DFT results

PBEsol run on monoclinic Ge₅Si₄Sn in Cm, monoclinic finished: unit-cell parameter a = 13.26 angstrom, lattice constant b = 4.000 angstrom, length of lattice vector c = 9.796 angstrom
r2SCAN+D3(BJ) run on monoclinic BiSbSeTe₂ in C2/m, monoclinic, Br on the Te site (next to 1 Bi and 2 Sb), 25% Br doping finished: unit-cell parameter a = 19.96 angstrom, lattice constant b = 4.500 angstrom, length of lattice vector c = 7.248 angstrom, average of the 3 shortest interatomic distances from the doping site = 3.135 angstrom, relative change in volume per atom = 0.788 %
PBE run on rhombohedral GaO₃Sc in R3c, rhombohedral, Cd on the Ga site, 1/8 substitution finished: unit-cell parameter a = 5.270 angstrom, length of lattice vector c = 14.18 angstrom, average of the 6 shortest interatomic distances from the doping site = 2.289 angstrom, relative change in volume per atom = 3.166 %
PBEsol run on orthorhombic Cs₂O₃Pb in Cmc2₁, orthorhombic, Sn on the Pb site, 1/6 substitution finished: unit-cell parameter a = 11.29 angstrom, lattice constant b = 7.723 angstrom, length of lattice vector c = 6.043 angstrom, average of the 5 shortest interatomic distances from the doping site = 2.066 angstrom, relative change in volume per atom = -0.921 %
PBEsol run on A-type gadolinium oxide finished: unit-cell parameter a = 3.705 angstrom, length of lattice vector c = 5.834 angstrom, density = 8.677 g cm⁻³, mean NN distance = 2.299 angstrom, shortest interatomic distance = 2.229 angstrom; vs expt.: Gd2O3 (phase not stated): density = 7.407 g/cm³ (powder, 288 K, printed as relative density)
PBEsol run on tetragonal Hf₂N₃Ti in I4/mmm, tetragonal, Sn on the Hf site, 1/10 substitution finished: unit-cell parameter a = 3.132 angstrom, length of lattice vector c = 13.31 angstrom, average of the 6 shortest interatomic distances from the doping site = 2.204 angstrom, relative change in volume per atom = 0.868 %
PBE run on epsilon-Ag₃Sn in Pmmn, orthorhombic finished: unit-cell parameter a = 4.876 angstrom, lattice constant b = 6.059 angstrom, length of lattice vector c = 5.259 angstrom, density = 9.454 g cm⁻³, mean NN distance = 2.985 angstrom, shortest interatomic distance = 2.980 angstrom; vs expt.: a = 4.78, b = 5.968, c = 5.184 Å (diffraction, on the paper's own axes), density = 9.83 g/cm³ (aged filings)
PBE run on Ba3N in P63/mcm finished: unit-cell parameter a = 7.718 angstrom, length of lattice vector c = 7.030 angstrom; vs expt.: a = 7.642, c = 7.05 Å (293 K)
PBEsol run on cubic sodium thiophosphate (Na₃PS₄) in I4̄3m, cubic finished: unit-cell parameter a = 6.918 angstrom, density = 2.289 g cm⁻³, mean NN distance = 2.349 angstrom, shortest interatomic distance = 2.063 angstrom; vs expt.: a = 6.978 Å (powder), density = 2.2 g/cm³ (cubic, approximate value)
PBEsol run on rhombohedral C₃NbTa₃ in R3m, rhombohedral, Sn on the Ta site (site 1 of 3), 8.33% Sn doping finished: unit-cell parameter a = 3.124 angstrom, length of lattice vector c = 30.60 angstrom, average of the 6 shortest interatomic distances from the doping site = 2.314 angstrom, relative change in volume per atom = 1.364 %
PBEsol run on cubic CSi₇ in P4̄3m, cubic, B on the Si site (next to 1 C), 1/28 substitution finished: unit-cell parameter a = 5.117 angstrom, average nearest-neighbor distance at the doped site = 1.739 angstrom, relative change in volume per atom = -2.863 %
PBE+D3(BJ) run on monoclinic SSe₃Sn₂ in C2/m, monoclinic finished: unit-cell parameter a = 13.61 angstrom, lattice constant b = 3.802 angstrom, length of lattice vector c = 13.14 angstrom, density = 5.632 g cm⁻³, mean NN distance = 2.656 angstrom, ∠(a, c) of the conventional cell = 118.6 deg
PBEsol run on γ-stannous fluoride in P4₁2₁2, tetragonal finished: unit-cell parameter a = 5.049 angstrom, length of lattice vector c = 8.183 angstrom, density = 4.990 g cm⁻³, mean NN distance = 2.127 angstrom, Sn–neighbour distance averaged over the 4 closest atoms = 2.225 angstrom; vs expt.: SnF2 (monoclinic, C2/c): density = 4.85 g/cm³
PBEsol run on hexagonal O₁₈TlW₆ in P6mm, hexagonal, Mn on the W site (site 1 of 2), 1/6 substitution finished: unit-cell parameter a = 7.248 angstrom, length of lattice vector c = 7.764 angstrom, average of the 6 shortest interatomic distances from the doping site = 1.865 angstrom, relative change in volume per atom = -1.786 %
r2SCAN run on Cd4Zn2SSe5 in P3m1 finished: unit-cell parameter a = 4.185 angstrom, length of lattice vector c = 20.75 angstrom
LDA run on Sn2CGe in R3m finished: unit-cell parameter a = 3.859 angstrom, length of lattice vector c = 19.66 angstrom, density = 6.327 g cm⁻³, mean NN distance = 2.294 angstrom, shortest interatomic distance = 2.176 angstrom